* RuWV₆ in P4/mmm, tetragonal: r2SCAN shear modulus G 64 GPa, tensile modulus 175 GPa
* AlGaZnAgLiS₅ in P2₁, monoclinic: HSE06 calculated direct gap Eg^dir 3.38 eV, crystallographic density Dx 3.52 g/cc, energy above the convex hull of competing phases 14 meV/atom
* YGe₂ in Cmcm, orthorhombic: the RPA on the rivals' mixture (on r²SCAN's orbitals) RPA energy relative to competing phases 39 meV/atom
* AlZn₆AgTe₂S₆ in Fmm2, orthorhombic: r2SCAN cell volume per atom 22.2 Å³ per atom
* Y6SiTe7 in P-1: r²SCAN+rVV10 total magnetic moment per atom 0.00 Bohr magnetons per atom
* Ni15VSi8O32 in R-3m: HSE06, on the structure from r²SCAN+U ion-clamped dielectric constant from the HSE06 hybrid functional 3.81
* Re2O7 in Cmc21: r2SCAN crystallographic density Dx 6.73 g/cc, energy above the convex hull of competing phases 54 meV/atom, atomization energy per atom 5.47 eV/atom; vs measured: Re2O7 (P212121): density 6.1 g/cm³ (298 K); Re2O7 (rhombic, P212121): cohesive energy 5.2299 eV per atom (0 K)
* MnScSi in Pnma, orthorhombic: r2SCAN total magnetic moment per atom 0.00 Bohr magnetons per atom
* AgMoO₆As(010) surface in Pna2₁, orthorhombic: HSE06, with the vacuum from r²SCAN+rVV10 depth of the HSE06 conduction band edge below the vacuum level at the most stable surface 5.33 eV
* NiAsSe in Pmn2₁, orthorhombic: r²SCAN+rVV10 cell volume per atom 16.9 Å³ per atom; vs measured: NiAsSe (P213): volume 16.66 Å³/atom (diffraction)
* KB₃SeO₇ in P2₁/c, monoclinic: HSE06 calculated direct gap Eg^dir 6.17 eV, calculated energy gap including spin-orbit interaction 6.16 eV, crystallographic density Dx 2.33 g/cc, energy above the convex hull of competing phases -10 meV/atom
* Hf3GeO2(AsO4)4 in Cm, neutral O vacancy, O-rich: r2SCAN formation energy 1.43 eV
* Ba3Au(PF6)8 in Fmm2, (010) surface: r2SCAN surface formation energy 0.30 J/m2
* Sr₃Ge₂(100) surface in P4/mbm, tetragonal: r2SCAN WF 2.62 eV
* wurtzite SiC: HSE06 electron complexity factor (HSE06) 2.1, me* (HSE06, lightest direction) 0.25 m_e, maximum eigenvalue of the electron effective mass tensor at the HSE06 level 0.42 m_e, assured Fermi surface complexity factor for electrons from HSE06 2.1, assured conduction-band density of states effective mass at the HSE06 level 0.56 m_e
* Al8NbMo3N16H8 in P63/mmc: PBEsol crystallographic density Dx 4.03 g/cc, energy above the convex hull of competing phases 76 meV/atom, DOS at EF 0.04 per eV per atom
* NiTe3 in P-3m1, compare: mixture: RPBE against the same mixture relaxed again RPBE formation energy with respect to the mixture of competing phases 73 meV/atom
* AlSi₂S in P3̄m1, trigonal: G0W0 with the Wannier-Mott model (from r²SCAN) (remark: with the binding by the Wannier-Mott model) G0W0-BSE energy of the first direct exciton 2.30 eV
* ScCuS₂ in P3m1, trigonal: DD-r²SCANH with spin-orbit coupling excess of the smallest direct bandgap over the fundamental bandgap at the DD-r2SCANH level 0.71 eV
* Hf4As8O27 in P1: r2SCAN formation energy from the elements -2.06 eV/atom
* Y₂CaO₄ in Cmcm, orthorhombic: PBEsol bulk modulus 128 GPa
* TcZr₃Ba₂₄O₃₁F in P4mm, tetragonal: r2SCAN largest atom-resolved magnetic moment 1.59 μB, volume magnetization μ0M 0.02 T
* MnNbSi in Pnma, orthorhombic: r2SCAN cell volume per atom 14.1 Å³ per atom; vs measured: MnNbSi (P-62m): volume 14.07 Å³/atom (diffraction)
* LiCs₂PO₄ in Pnma, orthorhombic: HSE06 calculated band gap 6.04 eV